Calculated properties

1. LaPtCu2 (R3m): WC DOS within ~0.2 eV of E_F 0.450 states/eV per atom, average band velocity magnitude at E_F 4.416 10⁵ m/s
2. Al3Rh2Ti (P4/mmm, #123), (001)-plane biaxial strain: -0.75%: HISS computed E_g 0.00 eV
3. CsRbSeZn (F-43m, #216): PET-OMat-S (machine-learned potential) C44 7.75 GPa, Poisson's ratio (Voigt–Reuss–Hill average) 0.286, longitudinal sound velocity v_l (polycrystalline) 2.358 km/s, speed of sound (shear waves, polycrystal) 1.291 km/s, Debye temperature from elastic constants 126.7 K
4. Ag5Sr (P6/mmm, #191): r2SCAN DOS within ~0.2 eV of E_F 0.365 states/eV per atom
5. AsNa3Sb2Sr3 (P-62m, #189): PET-OMat-S (machine-learned potential) E_f -0.84 eV per atom
6. OZn (P3m1, #156), +2.4% (0001) biaxial strain, out-of-plane dimension fixed: r2SCAN strain energy E_s 13.89 meV atom⁻¹, mean in-plane stress (negative in compression) 7.495 GPa
7. As2Ba (P21/m, #11): PBEsol E_f -0.80 eV per atom
8. Rb2Cd2SnTe4 (C2/m), on the lattice of Cs2Cd2SnTe4: r2SCAN computed E_g 1.22 eV
9. AlPtSr2 (R3m, #160): RPA@r2SCAN E_f -0.64 eV per atom
10. FeB-type BMn, (100)-plane biaxial strain: +1%: HSE06 (remark: doubtful) strain energy E_s 2.230 meV atom⁻¹, mean in-plane stress (negative in compression) 3.958 GPa
11. As2Ga6P3Sb (P-4m2, #115): GFN1-xTB (tight binding) lowest optical-branch frequency at the BZ center (negative for an imaginary mode) 35.26 cm⁻¹
12. Ge3SiO8 (Pmmm): PET-OMAD-S (machine-learned potential) (remark: without LO-TO splitting) highest phonon wavenumber at q = 0 (without LO–TO splitting) 849 cm⁻¹
13. AgCdNaO4Sn (I-4, #82): PBEsol VRH shear modulus G 10.60 GPa, Young's modulus (Voigt–Reuss–Hill average) 30.41 GPa, C11 85.37 GPa, C12 80.91 GPa, C13 66.93 GPa, C33 94.18 GPa
14. Si2CN4 (Aea2), +2.4% uniaxial strain along [100], other dimensions held: GFN1-xTB (tight binding) (remark: without LO-TO splitting) highest phonon wavenumber at q = 0 (without LO–TO splitting) 2238 cm⁻¹
15. omega-Nb (P6/mmm), +3% uniaxial strain along [1-100]: GFN1-xTB (tight binding) average volume per atom 19.8 Å^3/atom; vs experimental value: unstrained Nb (Im-3m): volume = 18.56 Å³/atom (diffraction)
16. Al4As3Sb (P3m1, #156): PET-OMat-S (machine-learned potential) incompressibility 60 GPa